| compound | symmetry | system | expt. | functional | remark | result |
|---|---|---|---|---|---|---|
| Rh1 Sc1 Si1 | Pnma | - | - | r²SCAN | - | theoretical energy gap 0.00 eV |
| F48 Ga7 Pd1 Rh8 | P-1 | - | - | r²SCAN0 | the magnetic order is undecided | maximum on-site magnetic moment 0.66 μB; saturation magnetization 0.02 T |
| C2 V5 | C2/c | P_i | - | r²SCAN | - | difference in total cell magnetic moment (with minus without one interstitial P atom) 0.00 μB |
| MoPd2 | Immm | - | - | r²SCAN | - | shear modulus μ 105 GPa; E-modulus 275 GPa |
| titanium(III) phosphide | P6_3/mmc | - | - | r²SCAN | - | compression modulus 146 GPa |
| N4 O3 Si3 Y2 | P2_1 | - | - | r²SCAN | - | shear modulus μ 98 GPa; E-modulus 246 GPa |
| N4 Sr4 Ti1 | P-1 | - | - | HSE | - | formation energy from the elements -0.96 eV atom⁻¹ |
| titanium monoarsenide | Fm-3m | - | - | r²SCAN | - | net magnetization 0.00 Bohr magnetons per atom |
| La1 S6 Y3 | P2_1/m | - | - | r²SCAN | - | atomic volume 24.1 Å3/atom |
| Fe1 Nb6 Rh1 | Pm-3 | - | - | r²SCAN | - | formation energy from the elements -0.15 eV atom⁻¹ |
| Se5 Tl2 | C2/m | - | - | r²SCAN+rVV10 | - | formation energy from the elements -0.19 eV atom⁻¹ |
| Ge1 In2 Te1 | I-42d | - | - | HSE | - | theoretical smallest valence-to-conduction band separation at the same k-point 0.41 eV; theoretical band gap with SOC 0.23 eV |
| As2 Cu1 In3 Se2 | P-4m2 | In_i | - | r²SCAN+rVV10, against HSE06's band edges | - | distance of the deepest charge transition level from the closer band edge 0.09 eV |
| Ca4 N4 Ti1 | P-1 | - | - | r²SCANh | - | theoretical energy gap 2.53 eV |
| La2 S5 Sn1 | Pbam | - | - | GGA-PBEsol | - | formation energy from the elements -1.60 eV atom⁻¹ |
| Au5 Co4 | I4/mmm | - | - | r²SCAN | - | crystallographic density Dx 15.05 g cm⁻³; energy above the lowest-energy combination of other phases 188 meV per atom; cohesive energy of the solid 3.81 eV atom⁻¹; N(EF) 0.61 per eV per atom |
| Er1 Ga2 Pd1 | Cmcm | (010) surface | - | r²SCAN | - | work function φ 4.44 eV |
| Bi3 Sb1 Te6 | P2_1/m | (10-2) surface | - | r²SCAN+D4 | - | IP 5.08 eV |
| lithium ditungstate | P-1 | - | volume 12.26 Å³/atom (diffraction) | r²SCAN | - | atomic volume 12.4 Å3/atom |
| Mg31 O32 V1 | Pm-3m | - | - | r²SCAN0 | the magnetic order is undecided | maximum on-site magnetic moment 2.25 μB; saturation magnetization 0.06 T |
| cubic spinel cadmium indium oxide | - | - | - | HSE | - | theoretical energy gap 2.53 eV |
| M'-LuTaO4 | P2/c | - | volume 11.92 Å³/atom (diffraction) | r²SCAN+U | - | atomic volume 11.9 Å3/atom |
| Ga3 Ge1 Ni4 | R3 | - | - | r²SCAN | - | shear modulus μ 75 GPa; E-modulus 196 GPa |
| As3 In5 Se3 | Cm | neutral V_Se, Se-rich growth conditions | - | r²SCAN | - | defect formation energy 2.44 eV |